{"formula": "Bi₂CoFeO₆", "sg": "I4mm", "xc": "PBE+U", "computed bandgap energy [eV]": 1.68}
{"formula": "HfZrO₂S₂", "sg": "R3m", "xc": "G₀W₀@r2SCAN", "minimum direct G0W0 band gap (r2SCAN starting point) [eV]": 2.81, "r2SCAN-based G0W0 direct–fundamental gap difference [eV]": 0.74}
{"formula": "LiHgVO₄", "sg": "Ima2", "xc": "r2SCAN", "average volume per atom [Å³ per atom]": 12.3}
{"formula": "MnCoGa₂", "sg": "P4₂/mnm", "experimental value": "MnCoGa2 (Fm-3m): volume = 12.47 Å³/atom (diffraction)", "xc": "r2SCAN", "average volume per atom [Å³ per atom]": 15.1}
{"formula": "BaBiO2I", "sg": "Cmcm", "xc": "r2SCANh", "computed bandgap energy [eV]": 4.07}
{"formula": "LuTiF₆", "sg": "Fm-3m", "xc": "r2SCAN", "formation energy per atom [eV/atom]": -3.97}
{"formula": "Tl2PbMgTe4", "sg": "I-42m", "xc": "r2SCAN+rVV10", "average volume per atom [Å³ per atom]": 32.8}
{"formula": "RbPtF₃", "sg": "Pm-3m", "xc": "r2SCAN linear response, mean field", "mean-field T_N from linear-response exchange constants [K]": 1064}
{"formula": "DyMoB₄", "sg": "Pbam", "xc": "r2SCAN", "average volume per atom [Å³ per atom]": 10.6}
{"formula": "Hg3Te2Cl2", "sg": "I213", "xc": "r2SCAN", "formation energy per atom [eV/atom]": -0.54}
{"formula": "KCoO2", "sg": "I-42d", "experimental value": "KCoO2 (tetragonal, P4/nmm): density = 3.65 g/cm³ (powder, directly measured, not X-ray density)", "xc": "r2SCAN+rVV10", "crystallographic density Dx [g/cm³]": 3.78, "energy above the lowest-energy combination of other phases [meV per atom]": 33, "energy of cohesion [eV/atom]": 4.39}
{"formula": "NaHoO₂", "sg": "R-3m", "xc": "PBEsol", "crystallographic density Dx [g/cm³]": 6.77}